Task: estimate the PBEsol result for β-Ca.
Answer: near-Fermi-level density of states (DOS, window half-width ≈ 0.2 eV) 1.581 states/eV per atom and mean carrier speed at the Fermi energy 3.156 10⁵ m/s

Experiment gives unstrained FeCO3 (calcite type, R-3c) an ordered moment of 5 μB (for Fe, neutron diffraction).
Q: What does LDA give for siderite (FeCO3) [R-3c] (under biaxial strain of -0.8% in the (0001) plane)?
A: The near-Fermi-level density of states (DOS, window half-width ≈ 0.2 eV) is 1.016 states/eV per atom, the spin polarization P close to the Fermi level is -100 % and the maximum atom-resolved spin moment is 3.551 μB.

Q: What does rev-vdW-DF2 give for TaAsCl [R3m] (+1.2% shear strain between [1-100] and [0001])?
A: The near-Fermi-level density of states (DOS, window half-width ≈ 0.2 eV) is 0.557 states/eV per atom, the mean carrier speed at the Fermi energy is 3.539 10⁵ m/s, the strain-induced change in total energy is 0.099 meV atom⁻¹ and the shear stress is 0.136 GPa.

As measured, unstrained SrMn2As2 (trigonal CaAl2Si2-type, P-3m1) has an ordered moment of 3.6 μB (for Mn, neutron diffraction).
Task: estimate the PBEsol result for SrMn2As2 [P-3m1] (-2% biaxial strain in the (0001) plane) (remark: not the ground state).
Answer: near-Fermi-level density of states (DOS, window half-width ≈ 0.2 eV) 0.742 states/eV per atom, spin polarization P close to the Fermi level 9.84 %, maximum atom-resolved spin moment 2.216 μB, strain-induced change in total energy 5.198 meV atom⁻¹ and average in-plane stress (tensile positive) -2.283 GPa

Task: estimate the LDA result for HfSSe [P-6m2] (remark: doubtful).
Answer: near-Fermi-level density of states (DOS, window half-width ≈ 0.2 eV) 0.187 states/eV per atom

Task: estimate the PBE result for ReMoS2Se2 [P-6m2] (under biaxial strain of -1% in the (0001) plane).
Answer: near-Fermi-level density of states (DOS, window half-width ≈ 0.2 eV) 0.408 states/eV per atom

Task: estimate the LDA result for TiSi [Cmmm] ([010]–[001] shear strain: +3.38%).
Answer: near-Fermi-level density of states (DOS, window half-width ≈ 0.2 eV) 0.524 states/eV per atom, mean carrier speed at the Fermi energy 4.508 10⁵ m/s, strain-induced change in total energy 0.148 meV atom⁻¹ and shear stress 0.268 GPa

Q: What does r²SCAN give for AgW3 [P2/m]?
A: The near-Fermi-level density of states (DOS, window half-width ≈ 0.2 eV) is 0.620 states/eV per atom and the mean carrier speed at the Fermi energy is 3.862 10⁵ m/s.

Q: What does PBE give for VTiZrSi3 [Amm2] ([001]–[010] shear strain: +2.25%)?
A: The near-Fermi-level density of states (DOS, window half-width ≈ 0.2 eV) is 0.477 states/eV per atom.

Q: What does PBEsol give for Co2IrTa [P4/mmm] ([110]–[001] shear strain: +1.12%)?
A: The near-Fermi-level density of states (DOS, window half-width ≈ 0.2 eV) is 0.823 states/eV per atom, the mean carrier speed at the Fermi energy is 3.053 10⁵ m/s, the strain-induced change in total energy is 1.029 meV atom⁻¹ and the shear stress is 2.318 GPa.

Q: What does PBE+D3(BJ) give for TiSSe [P-3m1]?
A: The near-Fermi-level density of states (DOS, window half-width ≈ 0.2 eV) is 0.277 states/eV per atom, the modulus of rigidity (Hill average) is 33.53 GPa, the Hill-averaged Young's modulus is 80.48 GPa, the elastic stiffness constant C11 is 131.5 GPa, the elastic stiffness constant C12 is 26.24 GPa and the elastic stiffness constant C13 is 14.59 GPa.

When Fe (Im-3m) is measured, the shear modulus is 81.6 GPa (bcc), the Young's modulus is 211 GPa (ferrite (bcc), 293 K, dynamic technique) and the C11 is 234 GPa (bcc, single crystal, 298 K).
Task: estimate the r²SCAN result for bcc Fe [Im-3m].
Answer: near-Fermi-level density of states (DOS, window half-width ≈ 0.2 eV) 0.751 states/eV per atom, mean carrier speed at the Fermi energy 4.438 10⁵ m/s, spin polarization P close to the Fermi level -67.41 %, modulus of rigidity (Hill average) 66.35 GPa, Hill-averaged Young's modulus 177.4 GPa and elastic stiffness constant C11 230.0 GPa

Q: What does PBE give for Sn2Cu3Au3 [P-6m2]?
A: The near-Fermi-level density of states (DOS, window half-width ≈ 0.2 eV) is 0.287 states/eV per atom.

Task: estimate the r2SCAN+rVV10 result for WMo6 [Fmmm] (+0.75% biaxial strain in the (001) plane).
Answer: near-Fermi-level density of states (DOS, window half-width ≈ 0.2 eV) 0.516 states/eV per atom, strain-induced change in total energy 2.538 meV atom⁻¹ and average in-plane stress (tensile positive) 3.458 GPa

Q: What does PBEsol give for CsTiBr3 [P63/mmc] (+3% biaxial strain in the (0001) plane, other dimensions held)?
A: The near-Fermi-level density of states (DOS, window half-width ≈ 0.2 eV) is 0.553 states/eV per atom, the spin polarization P close to the Fermi level is 78.42 %, the strain-induced change in total energy is 4.805 meV atom⁻¹ and the average in-plane stress (tensile positive) is 0.870 GPa.

Task: estimate the LDA result for ordered SnS0.2Se0.8 [Immm] (lattice fixed to that of Ge5SSe4).
Answer: near-Fermi-level density of states (DOS, window half-width ≈ 0.2 eV) 0.076 states/eV per atom

Task: estimate the PBEsol result for Ni2CoFe [R-3m] (under biaxial strain of -1% in the (0001) plane).
Answer: near-Fermi-level density of states (DOS, window half-width ≈ 0.2 eV) 1.004 states/eV per atom, mean carrier speed at the Fermi energy 3.200 10⁵ m/s, spin polarization P close to the Fermi level -62.36 %, maximum atom-resolved spin moment 2.386 μB, strain-induced change in total energy 3.740 meV atom⁻¹ and average in-plane stress (tensile positive) -5.040 GPa

Measurements on unstrained FeNi (alloy, Fm-3m) find an ordered moment of 2.6 μB (for Fe, neutron diffuse scattering).
Task: estimate the LDA result for L10 FeNi [P4/mmm] (-1% biaxial strain in the (001) plane).
Answer: near-Fermi-level density of states (DOS, window half-width ≈ 0.2 eV) 0.698 states/eV per atom, mean carrier speed at the Fermi energy 4.228 10⁵ m/s, spin polarization P close to the Fermi level -12.13 %, maximum atom-resolved spin moment 2.367 μB, strain-induced change in total energy 2.257 meV atom⁻¹ and average in-plane stress (tensile positive) -3.234 GPa

Q: What does WC give for NiCoRu [P3m1] (under biaxial strain of +3% in the (0001) plane)?
A: The near-Fermi-level density of states (DOS, window half-width ≈ 0.2 eV) is 1.494 states/eV per atom, the mean carrier speed at the Fermi energy is 2.888 10⁵ m/s, the spin polarization P close to the Fermi level is -18.52 % and the maximum atom-resolved spin moment is 1.437 μB.

Q: What does LDA give for W2N [P-31m]?
A: The near-Fermi-level density of states (DOS, window half-width ≈ 0.2 eV) is 0.537 states/eV per atom.

Experimentally, GaMnNi2 (Fm-3m) has an ordered moment of 3.05 μB (for Mn, 220 K, powder neutron diffraction).
Q: What does rev-vdW-DF2 give for L21 GaMnNi2?
A: The near-Fermi-level density of states (DOS, window half-width ≈ 0.2 eV) is 0.678 states/eV per atom, the mean carrier speed at the Fermi energy is 4.186 10⁵ m/s, the spin polarization P close to the Fermi level is -31.23 % and the maximum atom-resolved spin moment is 3.237 μB.

Q: What does PBEsol give for WCrN2 [Pmm2] (uniaxial [010] strain of +1%)?
A: The near-Fermi-level density of states (DOS, window half-width ≈ 0.2 eV) is 0.622 states/eV per atom, the mean carrier speed at the Fermi energy is 3.401 10⁵ m/s, the strain-induced change in total energy is 1.721 meV atom⁻¹ and the tension-positive uniaxial stress is 6.160 GPa.

Q: What does LAK give for AlNb6As [Pm-3]?
A: The near-Fermi-level density of states (DOS, window half-width ≈ 0.2 eV) is 1.305 states/eV per atom.

Task: estimate the r²SCAN result for ZnCu2Ni [P4/mmm] (uniaxial [001] strain of -3%).
Answer: near-Fermi-level density of states (DOS, window half-width ≈ 0.2 eV) 0.268 states/eV per atom, mean carrier speed at the Fermi energy 6.810 10⁵ m/s, strain-induced change in total energy 3.789 meV atom⁻¹ and tension-positive uniaxial stress -3.320 GPa